{"compound": "aluminum orthoniobate (AlNbO4)", "space_group": "Cmmm", "system": "+3% uniaxial strain along [001]", "method": "DFT-r2SCAN", "atomic volume [Å^3/atom]": 11}
{"compound": "W3Pt", "space_group": "Pm-3m", "method": "DFT-r2SCAN", "atomic volume [Å^3/atom]": 15}
{"compound": "MoTi2HfO8", "space_group": "Imm2", "method": "DFT-PBEsol", "atomic volume [Å^3/atom]": 11}
{"compound": "SiHfO4", "space_group": "P4/nbm", "method": "PET-OMat-S (machine-learned potential)", "atomic volume [Å^3/atom]": 10, "experiment": "SiHfO4 (I41/amd): volume 10.73 Å³/atom (diffraction)"}